Calculated properties

ScMn2Ga5 (space group I4/mmm), spins ferromagnetic by r²SCAN (remark: doubtful: it includes the strain energy of another functional's geometry) -> E_f -0.35 eV per atom
CaH2S2 (space group P-3m1) by LDA (remark: doubtful: it includes the strain energy of another functional's geometry) -> E_f -1.04 eV per atom
Al5P2AsSb2 (space group P1) by PBEsol (remark: doubtful: it relaxed to a cell whose proportions differ from the given one's by over 8%) -> E_f -0.33 eV per atom
Sn3TiSSe7 (space group Cm, monoclinic) by rVV10 -> E_f -0.50 eV per atom
LaCoSiP (space group P4/nmm) by PET-OMat-S (machine-learned potential) -> E_f -0.95 eV per atom
BaPtO3 (space group P6322) by MACE-MPA-0 (machine-learned potential) -> E_f -1.63 eV per atom
Ba4CuAgO8 (space group Cmmm) by r²SCAN -> E_f -1.90 eV per atom
CsCl-type LaSb (space group Pm-3m) by rSCAN (remark: doubtful: it includes the strain energy of another functional's geometry) -> E_f -1.19 eV per atom [expt.: LaSb (Fm-3m): formation enthalpy = -261.1 kJ/mol, or -1.353 eV/atom (300 K, direct-reaction isoperibol calorimetry)]
IrRuZnGa (space group F-43m, cubic) by RPA@r2SCAN (remark: doubtful: it includes the strain energy of another functional's geometry) -> E_f -0.27 eV per atom
AlBiO3 (space group P-3m1) by PBEsol -> E_f -1.74 eV per atom
Rb3Cl2Br (space group P-3m1, trigonal) by PBEsol -> E_f -1.94 eV per atom
Fe9Ge (space group C2/m, monoclinic), magnetic ordering: ferromagnetic by PBEsol -> E_f -0.06 eV per atom
Hf3Mn4Al (space group R-3m) by rev-vdW-DF2 (remark: doubtful: it includes the strain energy of another functional's geometry) -> E_f -0.15 eV per atom
MgPtPd2 (space group P4/mmm, tetragonal) by MS-PBEl -> E_f -0.52 eV per atom
AuCu2Al3 (space group P4/mmm, tetragonal) by SevenNet-0 (machine-learned potential) -> E_f -0.24 eV per atom
MgHg2ZnTe4 (space group P-4m2) by r²SCAN -> E_f -0.49 eV per atom